Calculated properties

cobalt disulfide in Pa-3, at a pressure of 3 GPa | HSE06 hybrid DFT | largest spin moment on one atom: 1.057 μB; vs experiment: CoS2 (pyrite type, Pa-3) at ambient pressure: ordered moment = 0.882 μB (single crystal, for Co, 20 K, unpolarised neutron diffraction)
RbK3VO4 in P-1 | PBE+U | largest spin moment on one atom: 0.960 μB
CaCo3Mn4O12 in Im-3 | PBE+U | largest spin moment on one atom: 3.720 μB
Li4MnFe3O8 in P-1 | PBE+U | largest spin moment on one atom: 4.270 μB
K2CrI6O18 in P-1 | r2SCAN meta-GGA | largest spin moment on one atom: 2.080 μB
chromium thiophosphate in C2/m, (001) plane strained biaxially by -1.5% | RPBE | largest spin moment on one atom: 2.641 μB; vs experiment: unstrained CrPS4 (C2/m): ordered moment = 2.8 μB (for Cr, 3 K, neutron powder diffraction)
Sr3Ga2CrO8 in P21 | PBE+U | largest spin moment on one atom: 2.080 μB
MnBi2S4, atomically thin sheet | WC | largest spin moment on one atom: 4.154 μB